Simulation summary

formula & symmetry & system & measured & method & remark & result \\
\hline
tetragonal NbV$_{5}$C$_{4}$ & P4/m & - & - & HSE & - & enthalpy of formation -0.37 eV/atom \\
trigonal Pb$_{3}$Zn$_{3}$Se$_{5}$Te & P3m1 & - & - & r²SCAN & - & average volume per atom 30.9 Å³ per atom \\
trigonal TiNb$_{3}$CN$_{3}$ & P3m1 & +0.8% biaxial strain in the (0001) plane & - & PET-OMAD-S (machine-learned potential) & - & strain energy per atom 1.026 meV/atom; ⟨σ$_{∥}$⟩ (tension positive) 2.054 GPa \\
cubic Pd$_{3}$In & Pm-3m & +0.8% uniaxial strain along [111] & - & GGA-PBEsol & - & average volume per atom 15.7 Å³ per atom \\
orthorhombic gold (Au) & Cmcm & - & Au (Fm-3m): volume = 16.88 Å³/atom (293 K, diffraction) & MACE-MPA-0 (machine-learned potential) & doubtful & average volume per atom 18.1 Å³ per atom \\
TiS3 & P21/m & +5.4% shear strain between [100] and [010] & - & rev-vdW-DF2 & - & strain energy per atom 5.265 meV/atom; shear stress τ 1.747 GPa \\
ScPtNiCu & Pmmm & - & - & optB88-vdW & - & density of states N(E) averaged over approximately E$_{F}$ ± 0.2 eV 0.246 states/eV per atom; average v$_{F}$ 3.662 10⁵ m/s \\
V5Fe & Cmmm & - & - & r²SCAN & - & average volume per atom 12.5 Å³ per atom \\